Simulation summary

[PBEsol] 21H-silicon carbide, -3% (0001) biaxial strain: lowest optical phonon at the zone centre (negative if imaginary) = 43.56 cm⁻¹, mean electronic relative permittivity = 7.079, long-wavelength refractive index (mean over directions) = 2.661, birefringence (extraordinary less ordinary index) = 0.088 [experiment: unstrained SiC (6-layer polytype, P63mc): size of the birefringence 0.043 (at 589 nm, Thibault's sodium-light value); unstrained SiC (moissanite, P63mc): refractive index 2.69 (single crystal); unstrained SiC (phase not stated): electronic permittivity 6.7 (table mostly at 300 K)]
[PET-OMat-S (machine-learned potential)] NiWAs2 (space group P63/mmc): shear modulus (Hill average) = 71.77 GPa, Young's modulus (Hill average) = 186.7 GPa, elastic constant C11 = 224.3 GPa, elastic constant C12 = 101.0 GPa, elastic constant C13 = 125.6 GPa, elastic constant C33 = 262.2 GPa
[r²SCAN+rVV10] PbSrSbBr (space group #160): onset of strong absorption (10 per μm) = 1.905 eV, reflectance at 589 nm = 32.82 %, refractive index at 589 nm = 3.547, extinction coefficient at 589 nm = 0.667, refractive index at 193 nm = 0.912, extinction coefficient at 193 nm = 1.256
[PET-OMat-S (machine-learned potential)] orthorhombic MnCoSi (space group #62): volume = 11.9 Å³/atom [experiment: volume 12.27 Å³/atom (diffraction)]